Simulation summary

* monoclinic CdBi2Te2Se2 (space group C2): PBEsol volume 30.1 Å³/atom
* 8H-silicon carbide: GFN1-xTB (tight binding) volume 11.3 Å³/atom; vs observed: volume = 10.34 Å³/atom (8-layer polytype, diffraction)
* KRbLiVTe4 (space group I-4): r2SCAN volume 38.0 Å³/atom
* rhombohedral CsAgBr2 (space group R-3m): LDA volume 29.7 Å³/atom; vs observed: CsAgBr2 (Cmcm): volume = 33.86 Å³/atom (diffraction)
* MoB (space group I41/amd), +1.6% biaxial strain in the (100) plane: OFR2 volume 10.5 Å³/atom; vs observed: unstrained MoB (I41/amd): volume = 10.23 Å³/atom (diffraction)
* cubic NbRh2 (space group Fd-3m): r2SCAN volume 15.4 Å³/atom
* monoclinic HfZr5Ga3N3 (space group Cm): HSE06 volume 15.9 Å³/atom
* Hg8S6TeSe (space group Pm): r2SCAN+D3(BJ)-ATM volume 27.2 Å³/atom
* monoclinic Cu2HgSiS4 (space group Pc): HSE06 volume 19.6 Å³/atom
* tetragonal InO (indium monoxide) (space group I4/mmm), +1% biaxial strain in the (001) plane: PET-OMAD-S+D3(BJ) (machine-learned potential) volume 18.1 Å³/atom
* orthorhombic Ga2Al2N3Sb (space group Cmm2): r2SCAN volume 14.5 Å³/atom
* orthorhombic Ga3AlPAs3 (space group Amm2), +1.5% biaxial strain in the (001) plane: PET-OMAD-S+D3(BJ) (machine-learned potential) volume 21.7 Å³/atom
* orthorhombic InAsO4 (indium arsenate) (space group Cmmm): HISS volume 10.7 Å³/atom
* trigonal BaZnO2 (barium zincate) (space group P3121), -1% uniaxial strain along [1-100]: rigid-ion Morse (force field) volume 17.0 Å³/atom; vs observed: unstrained BaZnO2 (P3121): volume = 17.00 Å³/atom (diffraction)
* orthorhombic CoAl5 (space group Pmmm): PBEsol volume 14.3 Å³/atom
* triclinic ordered Mo0.25W0.75O3 (space group P1): PBEsol volume 13.6 Å³/atom
* tetragonal HfPtPd2 (space group P4/mmm): vdW-DF2 volume 17.5 Å³/atom
* TiNb2N3 (space group P63/mmc): vdW-DF3-opt2 volume 10.2 Å³/atom
* orthorhombic Nb2H (space group C222): SCAN volume 12.9 Å³/atom
* BeZn3S4 (space group R3m): PBEsol volume 17.9 Å³/atom
* monoclinic SrAgO2 (space group C2/m), +2.4% uniaxial strain along [001]: PBEsol volume 15.3 Å³/atom
* hcp aluminum: r2SCAN volume 16.0 Å³/atom; vs observed: Al (Fm-3m): volume = 16.60 Å³/atom (diffraction)
* MgYScPt2 (space group I-4m2), +0.5% biaxial strain in the (001) plane: PET-OMat-S (machine-learned potential) volume 21.1 Å³/atom
* MgRhNi2C (space group P4/mmm): AM05 volume 11.5 Å³/atom